Calculated properties

DFT (PBE) gives CoSnH3 (space group Cmcm) (under uniaxial strain of +3% in the [001] direction, other dimensions fixed) a DOS near E_F (about ±0.2 eV) of 0.413 states/eV per atom. SevenNet-l3i5 (machine-learned potential) predicts that YAuCu4 (space group F-43m) (remark: without LO-TO splitting) has a highest optical phonon frequency at Γ of 275 cm-1. SevenNet-l3i5+D3(BJ) (machine-learned potential) gives In2Ga3NAs4 (space group R3m) a bulk modulus of 59 GPa. vdW-DF-cx predicts that SnCl4 (stannic chloride) (space group P2/c) has a CBM effective mass of 0.77 m0. SCAN gives SrCO3 (space group Pnma) a harmonic mean of the directional hole effective masses of 2.597 m0. optB88-vdW predicts that TaReTe4 (space group P-6m2) has an elastic tensor component C33 of 47.19 GPa, an elastic tensor component C44 of 11.52 GPa and a Poisson's ratio (Hill) of 0.286. EAM (force field) predicts that FePtNi6 (space group P4/mmm) has a Hill shear modulus of 70.99 GPa, a VRH Young's modulus of 188.9 GPa, an elastic tensor component C11 of 241.6 GPa, an elastic tensor component C12 of 158.4 GPa, an elastic tensor component C13 of 163.7 GPa and an elastic tensor component C33 of 218.5 GPa. r2SCAN meta-GGA predicts that LaLuNb2O8 (space group C2) has a harmonic mean of the directional hole effective masses of 1.804 m0. MACE-MPA-0 (machine-learned potential) predicts that Rh2S3 (space group R-3c) (at 6 GPa) has a mean atomic volume of 16.1 A^3/atom. In the lab, Rh2S3 (Pbcn) at ambient pressure shows a volume of 15.54 Å³/atom (diffraction). PET-OMAD-S (machine-learned potential) predicts that IrPt2PdSi4 (space group Pm) (uniaxially strained by -1% along [010]) has a mean atomic volume of 14.5 A^3/atom. DFT (PBEsol) predicts that Au4BN2Cl (space group P4/mmm) has a ΔE_f of 0.53 eV atom⁻¹. PBEsol+D3(BJ)-ATM gives GeSiC2 (space group P-6m2) (uniaxially strained by +1% along [0001]) a lowest zone-center optical phonon frequency (negative if imaginary) of 51.18 cm-1, an average ε_∞ of 9.725 and a static refractive index n(0) averaged over directions of 3.119. rev-vdW-DF2 gives WMo3S4Te4 (space group Pm) a mean atomic volume of 21.8 A^3/atom. DFT (PBEsol) gives Zr2Ti3N5 (space group C2/m) (at 4.5 GPa) a DOS near E_F (about ±0.2 eV) of 0.391 states/eV per atom. DFT (PBE) predicts that AlB3N4 (space group P3m1) has a calculated band gap E_g of 3.56 eV. WC gives LiPd (space group P-6m2) a bulk modulus of 92 GPa. PET-OMat-S+D3(BJ) (machine-learned potential) predicts that Ga2AlSbAs2 (space group P3m1) has a mean atomic volume of 25.0 A^3/atom. PET-OMAD-S (machine-learned potential) predicts that WCrO6 (space group Cmm2) (+1.8% shear strain between [010] and [001]) has a strain energy of 0.618 meV per atom and a τ_shear of 0.847 GPa. rSCAN gives CdHgS2 (space group P-4m2) a calculated minimum vertical band gap of 0.655 eV. PW91 gives B1 silver monofluoride (remark: doubtful) a DOS near E_F (about ±0.2 eV) of 0.149 states/eV per atom. r2SCAN meta-GGA predicts that MgSnGe2N4 (space group Cm) (at 10 GPa) (remark: doubtful) has a harmonic mean of the directional hole effective masses of 0.772 m0. DFT-LDA predicts that NbWMo2S8 (space group Pmm2) (shear strain of +4.5% between the [100] and [001] directions) has a DOS near E_F (about ±0.4 eV) of 0.295 states/eV per atom. DFT (PBEsol) gives half-Heusler ScNiBi a density ρ of 8.855 g cm⁻³, an average nearest-neighbor distance ⟨d_NN⟩ of 2.670 Å, a unit-cell parameter a of 6.167 Å and a mean distance between the scandium site and the 4 closest atoms of 2.670 Å. As measured, ScNiBi (F-43m) has a = 6.182 Å (powder XRD). r2SCAN+D3(BJ) predicts that Sn2S3Se (space group Pmc21) (uniaxially strained by +2.4% along [010]) has a calculated minimum vertical band gap of 1.148 eV. DFT (PBE) gives PbSiGe2 (space group P3m1) a DOS near E_F (about ±0.4 eV) of 0.172 states/eV per atom. PET-OMat-S (machine-learned potential) gives CoCuAl2 (space group Pmc21) a bulk modulus of 131 GPa. PET-OMAD-S (machine-learned potential) gives Ti2Ru4RhAl3 (space group P4mm) ((110)-plane biaxial strain: -2.25%, cell clamped out of plane) a strain energy of 21.81 meV per atom and a mean in-plane normal stress in the tension-positive convention of -12.22 GPa. DFT-LDA predicts that BiSbSTe2 (space group R3m) ((0001) in-plane biaxial strain of +2%) has a calculated minimum vertical band gap of 0.351 eV. DFT (PBEsol) gives rhombohedral GeSe (space group R3m) a mean atomic volume of 21.9 A^3/atom. In the lab, GeSe (Pnma) shows a volume of 22.57 Å³/atom (diffraction). PW91 gives Ru3Ni2 (space group Immm) a DOS near E_F (about ±0.2 eV) of 1.400 states/eV per atom. DFT (PBEsol) predicts that yuanjiangite (AuSn) ((10-10) in-plane biaxial strain of +2%) (remark: doubtful) has a strain energy of 3.644 meV per atom. WC predicts that InGaAl2P4 (space group P-42m) (-2.4% uniaxial strain along [001]) has a calculated minimum vertical band gap of 1.616 eV.